{"formula": "CuScSe2", "sg": "P4/mmm, no. 123", "xc": "DFT-r2SCAN", "mean atomic volume [Å3/atom]": 19.4}
{"formula": "TiTa2Mo", "sg": "F-43m", "xc": "PET-OMat-S (machine-learned potential)", "mean atomic volume [Å3/atom]": 17.2}
{"formula": "CaInSnH", "sg": "P3m1, no. 156", "xc": "optB88-vdW", "mean atomic volume [Å3/atom]": 23.0}
{"formula": "SiO2", "sg": "C2, no. 5", "case": "(010)-plane biaxial strain: -1.6%", "lab value": "unstrained SiO2 (P3221): volume = 13.03 Å³/atom (diffraction)", "xc": "non-SCC DFTB (tight binding)", "mean atomic volume [Å3/atom]": 13.8}
{"formula": "LiLaS2", "sg": "R-3m", "xc": "DFT-r2SCAN", "mean atomic volume [Å3/atom]": 23.1}
{"formula": "Tl2BaCd2O4", "sg": "C2/m, no. 12", "xc": "DFT-HSE06", "mean atomic volume [Å3/atom]": 20.9}
{"formula": "Si4C3Ge", "sg": "P-43m, no. 215", "case": "(001)-plane biaxial strain: -0.5%", "xc": "BEEF-vdW", "mean atomic volume [Å3/atom]": 12.8}
{"formula": "K2MgZnAu2Se4", "sg": "C222", "xc": "DFT-HSE06", "mean atomic volume [Å3/atom]": 27.7}
{"formula": "CsKCd2SPo2", "sg": "Cm", "case": "+3.6% biaxial strain in the (001) plane", "xc": "r²SCANh", "mean atomic volume [Å3/atom]": 38.8}
{"formula": "MgZnO2", "sg": "P-4m2, no. 115", "xc": "PET-OMat-S (machine-learned potential)", "mean atomic volume [Å3/atom]": 12.3}
{"formula": "Ti4C2AsSe", "sg": "P-6m2", "xc": "r²SCAN+SOC", "mean atomic volume [Å3/atom]": 13.3}
{"formula": "HfSn2O6", "sg": "P-31m, no. 162", "case": "-1.2% axial strain in the [0001] direction", "xc": "PET-MAD-S 1.6+D3(BJ) (machine-learned potential)", "mean atomic volume [Å3/atom]": 12.0}
{"formula": "Al3PAsSb", "sg": "Cm, no. 8", "xc": "PET-OMat-S (machine-learned potential)", "mean atomic volume [Å3/atom]": 24.6}
{"formula": "PdNiCuIn", "sg": "I-4m2, no. 119", "xc": "DFT (LDA)", "mean atomic volume [Å3/atom]": 13.5}
{"formula": "Mg2Cd3S3Se2", "sg": "R3m", "case": "+1.5% biaxial strain in the (0001) plane", "xc": "DFT-PBEsol", "mean atomic volume [Å3/atom]": 25.6}
{"formula": "CaMg2Se3", "sg": "Immm, no. 71", "xc": "optB86b-vdW", "mean atomic volume [Å3/atom]": 22.3}
{"formula": "In3GaAs3Sb", "sg": "Pmm2, no. 25", "xc": "DFT (LDA)", "mean atomic volume [Å3/atom]": 27.6}
{"formula": "LaLiSTe", "sg": "R-3m, no. 166", "xc": "DFT (LDA)", "mean atomic volume [Å3/atom]": 26.0}
{"formula": "Mo2SiC", "sg": "Imm2, no. 44", "xc": "DFT-PBEsol", "mean atomic volume [Å3/atom]": 11.8}
{"formula": "Zr6SnSi", "sg": "Pm-3, no. 200", "xc": "DFT (LDA)", "mean atomic volume [Å3/atom]": 20.0}
{"formula": "Fe2Co3Ge", "sg": "P-3m1", "xc": "SevenNet-l3i5 (machine-learned potential)", "mean atomic volume [Å3/atom]": 11.6}
{"formula": "Hf2Se", "sg": "P63/mmc", "xc": "DFT-r2SCAN", "mean atomic volume [Å3/atom]": 20.9}
{"formula": "Ti2RuAl5", "sg": "Cmmm, no. 65", "xc": "PET-MAD-S 1.6 (machine-learned potential)", "mean atomic volume [Å3/atom]": 15.0}
{"formula": "ZnPb3Te4", "sg": "R3m, no. 160", "xc": "SevenNet-0 (machine-learned potential)", "remark": "doubtful: it relaxed to a cell whose proportions differ from the given one's by over 8%", "mean atomic volume [Å3/atom]": 41.5}
{"formula": "ScZrSnN", "sg": "P6_3mc, no. 186", "xc": "DFT-r2SCAN", "mean atomic volume [Å3/atom]": 17.1}
{"formula": "InGa4PAs4", "sg": "R3m, no. 160", "xc": "WC", "mean atomic volume [Å3/atom]": 23.8}
{"formula": "Rb2Mg2H4ClF", "sg": "I4/mmm, no. 139", "xc": "DFT-r2SCAN", "mean atomic volume [Å3/atom]": 16.1}
{"formula": "NbNi5", "sg": "Cmmm", "xc": "r²SCAN+rVV10", "mean atomic volume [Å3/atom]": 11.4}
{"formula": "YNiAl2", "sg": "Cmcm", "xc": "BEEF-vdW", "mean atomic volume [Å3/atom]": 17.9}
{"formula": "RuNiAgAl2", "sg": "I4mm", "case": "+2.25% biaxial strain in the (001) plane", "xc": "DFT-PBEsol", "mean atomic volume [Å3/atom]": 13.7}
{"formula": "ScTi2Si2", "sg": "P4/mbm", "xc": "optB88-vdW", "mean atomic volume [Å3/atom]": 16.4}
{"formula": "Mg2ZnO3", "sg": "I4/mmm, no. 139", "xc": "PET-OMAD-S (machine-learned potential)", "mean atomic volume [Å3/atom]": 9.5}